compound & symmetry & system & method & atomic volume [Å³ per atom] & experiment \\
\hline
GaB3N3As & P3m1 & - & GGA-PBEsol & 9.1 & - \\
CdZn₂SeTe₂ & #156 & - & Stillinger-Weber (force field) & 28.0 & - \\
γ-KNO₃ & - & +0.5% isotropic strain within the (101̄0) plane & r²SCAN & 15.0 & unstrained KNO3 (R3m): volume 15.04 Å³/atom (123 K, diffraction) \\
Ag₃TiF₇ & #160 & - & GGA-PBEsol & 13.0 & - \\
CsKSe & #166 & - & rMS-RPBEl & 48.1 & - \\
Hf₂N & #166 & - & optPBE-vdW & 15.7 & - \\
Ta₅Mo & #164 & - & EAM (force field) & 17.5 & - \\
Ga₂Al₂BAs₅ & #160 & +0.5% isotropic strain within the (101̄0) plane & r2SCAN+rVV10 & 21.0 & - \\
Ca₃MgCu₂ & #123 & -0.5% isotropic strain within the (100) plane & GGA-PBEsol & 24.0 & - \\
MnCoNi₄ & #25 & under an applied pressure of 20 GPa & r²SCAN & 10.2 & - \\
K₃PSe₃S & #8 & - & mBEEF & 32.1 & - \\
In3Al3N2As4 & P3m1 & - & HSE & 21.0 & - \\
Y₂InSbO₇ & #40 & - & r²SCAN & 12.9 & - \\
K2NiF4-type Ca₂SiO₄ & - & - & optB86b-vdW & 10.7 & Ca2SiO4 (P21/c): volume 12.36 Å³/atom (diffraction) \\
zinc-blende AlP & #216 & -0.5% isotropic strain within the (110) plane & GGA-PBEsol & 20.3 & - \\
Y₂Ir₂Zn & #71 & - & r²SCAN & 19.9 & - \\